DFT results

YMn2Ge2 [I4/mmm]; PBEsol; volume 16.1 Å³/atom
rhombohedral ZnIn$_{2}$SnO$_{6}$ [R$\bar{3}$]; SCAN+rVV10; volume 12.2 Å³/atom
PdCu4Bi [F-43m]; r2SCAN; volume 14.5 Å³/atom
hexagonal TiZn$_{2}$ [P$\bar{6}$2m]; SevenNet-0 (machine-learned potential); volume 15.0 Å³/atom; vs lab value: TiZn2 (P63/mmc): volume 15.19 Å³/atom (diffraction)
cubic CrMn$_{2}$Ni [Fm$\bar{3}$m]; LDA (remark: doubtful); volume 10.6 Å³/atom
Ti$_{2}$AlC MAX phase; TM; volume 13.7 Å³/atom
NaCl-type cadmium monosulfide; SevenNet-0 (machine-learned potential); volume 20.9 Å³/atom; vs lab value: CdS (F-43m): volume 24.81 Å³/atom (diffraction)
trigonal Sc$_{6}$O [P$\bar{3}$1m], under 2 GPa; SCAN+rVV10; volume 20.3 Å³/atom
tetragonal HfAlC$_{2}$ [P4/mmm], [001] axis strained uniaxially by +2.4%; PBEsol; volume 11.4 Å³/atom
Ruddlesden–Popper Sr3Ti2O7 [I4/mmm], -0.8% biaxial strain in the (001) plane; r2SCAN+D3(BJ)-ATM; volume 12.7 Å³/atom; vs lab value: unstrained Sr3Ti2O7 (I4/mmm): volume 12.92 Å³/atom (diffraction)
Heusler FeCo$_{2}$Ge [Fm$\bar{3}$m]; HSEsol; volume 11.3 Å³/atom
orthorhombic BaSrPt$_{2}$Ni$_{2}$ [Imm2]; vdW-DF2; volume 21.5 Å³/atom